Task: estimate the HSE06 result for CuLi3S2 [I-42d, tetragonal].
Answer: calculated E_g 3.4 eV

Q: What does r2SCAN give for LiTa2O8As [P1, triclinic]?
A: The calculated E_g is 3.3 eV.

Task: estimate the HSE06 result for LiYTe2 [P-3m1].
Answer: calculated E_g 1.6 eV

Task: estimate the HSE06 result for BiAuBa2 [Fm-3m, cubic].
Answer: calculated E_g 0.8 eV

Task: estimate the r2SCAN result for MnK2As [P4/nmm, tetragonal].
Answer: calculated E_g 0.0 eV

Task: estimate the HSE06 result for NaGeO3H [P21, monoclinic].
Answer: calculated E_g 5.0 eV

Q: What does GW (G0W0 from r²SCAN) give for ordered CsHg0.5Cd0.5F3 [Fm-3m, cubic] (start: r²SCAN)?
A: The calculated E_g is 4.9 eV.

Task: estimate the PBEsol result for MoO2 (molybdenum dioxide) [Pm, monoclinic].
Answer: calculated E_g 0.0 eV

Task: estimate the HSE06 result for BiLu4O4Br [Imma, orthorhombic].
Answer: calculated E_g 1.7 eV

Q: What does r²SCAN+rVV10 give for TlP4Cl [P21/m, monoclinic]?
A: The calculated E_g is 0.9 eV.

Task: estimate the HSE06 result for orthorhombic cesium strontium chloride [Pnma, orthorhombic].
Answer: calculated E_g 6.8 eV

Task: estimate the HSE06 result for Rb2SF6 [R3m, rhombohedral].
Answer: calculated E_g 5.2 eV

As measured, Zn2SrSb2 (P-3m1) has a band gap of 0.27 eV (polycrystal, thermal gap from the Seebeck maximum).
Task: estimate the HSE06 result for Zn2SrSb2 [P-3m1, trigonal].
Answer: calculated E_g 0.3 eV

Q: What does HSE06 with spin-orbit coupling give for AuCa2Sb [Fm-3m, cubic]?
A: The calculated E_g is 0.1 eV.

Q: What does r2SCAN give for Ba2CO6Te [P-1, triclinic]?
A: The calculated E_g is 3.6 eV.

Task: estimate the HSE06 result for La2NbReN6 [R3].
Answer: calculated E_g 1.8 eV

Task: estimate the HSE06 result for VO(PO4) (vanadium oxyphosphate) [P4/n, tetragonal].
Answer: calculated E_g 3.6 eV

Task: estimate the HSE06 result for Al2BaGe2 [P-3m1, trigonal].
Answer: calculated E_g 0.0 eV

Q: What does HSE06 give for ordered CuSe0.5S1.5 [P21/m, monoclinic]?
A: The calculated E_g is 0.0 eV.

Task: estimate the HSE06 result for TlAsF6 (thallium hexafluoroarsenate) [Fm-3m, cubic].
Answer: calculated E_g 6.1 eV

Task: estimate the r²SCAN+U result for Co2Li3O5 [P-1, triclinic].
Answer: calculated E_g 1.2 eV

Task: estimate the HSE06 result for ordered Cs0.5Li0.5Br [P4/nmm, tetragonal].
Answer: calculated E_g 5.5 eV

Task: estimate the HSE06 result for TaTlO2I2 [P4/mmm, tetragonal].
Answer: calculated E_g 2.4 eV

Task: estimate the r²SCAN+U result for NaMnO2 (sodium manganese dioxide) [P21/c, monoclinic].
Answer: calculated E_g 1.4 eV